Simulation summary

* spinel Si₃N₄: WC energy relative to the P63/m phase 85.47 meV per atom
* PtNbSe₂Te₂ (space group P2/m, monoclinic): optB88-vdW cell volume per atom 26.9 Å³ per atom
* ordered Si₀.₅Sn₀.₅ (space group P3̄m1, trigonal): DFT-PBEsol mean density of states in a window of roughly ±0.2 eV centred on EF 0.295 states/eV per atom
* NiFe (space group R-3m): DFT-PBE magnetization M 1.54 μB/atom; vs experiment: Fe0.5Ni0.5 (alloy, Fm-3m): saturation moment per atom = 1.56 μB (single crystal, 300 K, disordered, volume magnetization)
* SnSi₅C₆ (space group P3m1, trigonal): DFT-HSE06 calculated direct band gap 3.505 eV
* α-cristobalite SiO2 (space group P41212), at 8 GPa: r2SCAN+D4 cell volume per atom 10.9 Å³ per atom; vs experiment: SiO2 (P41212) at ambient pressure: volume = 14.35 Å³/atom (diffraction)
* Si₃CGe₂ (space group Imm2, orthorhombic), +2% uniaxial deformation along [010], cell otherwise fixed: DFT-PBE calculated electronic band gap 0.00 eV
* Cu2FeSnSe4 (space group I-42m): DFT-r2SCAN maximum atom-resolved spin moment 3.278 Bohr magnetons
* Co3SeSi2S (space group R3m): DFT-r2SCAN magnetization M 0.14 μB/atom
* SnZrBa₂O₆ (space group P4/mmm, tetragonal): DFT-PBE average electron effective mass 0.39 m0
* VNbTaN₃ (space group Pm, monoclinic), +2.4% (100) biaxial strain, out-of-plane dimension fixed: DFT-r2SCAN mean density of states in a window of roughly ±0.4 eV centred on EF 0.111 states/eV per atom, elastic strain energy 29.44 meV per atom, mean in-plane normal stress in the tension-positive convention 18.73 GPa
* HgZnTe2 (space group P3m1): PBE+D3 E_form -0.26 eV/atom
* CeSrO₃ (space group P3m1, trigonal), -4.5% biaxial strain parallel to (0001): SevenNet-0 (machine-learned potential) elastic strain energy 48.62 meV per atom, mean in-plane normal stress in the tension-positive convention -11.70 GPa
* PbCdS2 (space group R3m), at 4 GPa: DFT-PBE harmonic mean of the directional hole effective masses 0.794 m0
* Cu3Au-type InNi₃: DFT-PBE mean density of states in a window of roughly ±0.2 eV centred on EF 1.009 states/eV per atom, average Fermi velocity 2.311 10⁵ m/s, spin polarisation in the vicinity of the Fermi level -53.00 %, maximum atom-resolved spin moment 0.249 Bohr magnetons
* AlB₄P₅ (space group R3m, rhombohedral): PET-MAD-S 1.6 (machine-learned potential) G_VRH 107.1 GPa, aggregate Young's modulus Y (VRH) 256.2 GPa, C11 284.7 GPa, C12 51.08 GPa, C13 62.26 GPa, C33 352.2 GPa
* ordered AlP₀.₂₅As₀.₇₅ (space group Pmm2, orthorhombic): GFN1-xTB (tight binding) (remark: without LO-TO splitting) highest phonon wavenumber at q = 0 (without LO–TO splitting) 404 cm⁻¹
* ZrHfAl₄C₅ (space group R3m, rhombohedral), +2.4% biaxial strain parallel to (0001): DFT-PBEsol lattice strain Δd/d0 of the (0001) planes -1.042 %
* AlGaAu₆H₁₂ (space group R3̄m, rhombohedral), pressurized to 1 GPa: rev-vdW-DF2 cell volume per atom 13.1 Å³ per atom
* OsHfSi (space group P6̄2m, hexagonal), uniaxially strained by -2.4% along [112̄0]: DFT-PBEsol (remark: doubtful: the average over energy may be far from the value at the Fermi level itself, and can even change the other way) mean density of states in a window of roughly ±0.2 eV centred on EF 0.423 states/eV per atom
* Ga₃InMg₂O₈ (space group R3̄m, rhombohedral), +1.6% (0001) biaxial strain, out-of-plane dimension fixed: DFT-PBEsol (remark: doubtful) harmonic mean of the directional hole effective masses 1.558 m0
* ReTiS₂Se₂ (space group Pm, monoclinic): DFT (LDA) mean density of states in a window of roughly ±0.4 eV centred on EF 0.479 states/eV per atom
* ordered Ge₀.₂₅Si₀.₇₅O₂ (space group C2/m, monoclinic), +1.5% (100) biaxial strain, out-of-plane dimension fixed: SevenNet-l3i5 (machine-learned potential) elastic strain energy 7.912 meV per atom, mean in-plane normal stress in the tension-positive convention 9.773 GPa
* NiCl2 (space group R-3m), on the lattice of NiBr2: LDA+U magnetization M 0.67 μB/atom
* Cs₂SiF₆ (space group Fm3̄m, cubic): DFT-r2SCAN cell volume per atom 19.5 Å³ per atom; vs experiment: volume = 19.52 Å³/atom (diffraction)
* ZnMn (space group Pm3̄m, cubic): WC mean density of states in a window of roughly ±0.2 eV centred on EF 0.515 states/eV per atom, average Fermi velocity 2.827 10⁵ m/s, spin polarisation in the vicinity of the Fermi level -43.84 %, maximum atom-resolved spin moment 2.767 Bohr magnetons; vs experiment: Mn0.50Zn0.50 (alloy, β1, CsCl type, Pm-3m): ordered moment = 3.4 μB (for Mn, canted, total Mn moment, neutron diffraction)
* Mo (space group P63/mmc): AM05 cell volume per atom 15.6 Å³ per atom; vs experiment: Mo (Im-3m): volume = 15.57 Å³/atom (diffraction)
* GaNaK₂As₂ (space group Ibam, orthorhombic): PET-MAD-S 1.6+D3(BJ) (machine-learned potential) cell volume per atom 26.5 Å³ per atom; vs experiment: volume = 27.31 Å³/atom (diffraction)
* Ag2VNbO6 (space group Fm-3m): DFT-PBEsol bulk elastic modulus 213 GPa
* GeHfCSn (space group R3m): DFT-r2SCAN mean density of states in a window of roughly ±0.2 eV centred on EF 0.417 states/eV per atom
* Sc3AlGaN5 (space group Imm2), +2.25% biaxial strain in the (010) plane: DFT-PBE (remark: without LO-TO splitting) highest phonon wavenumber at q = 0 (without LO–TO splitting) 620 cm⁻¹
* IrLaGe (space group I4₁md, tetragonal): DFT-PBEsol mean density of states in a window of roughly ±0.2 eV centred on EF 0.513 states/eV per atom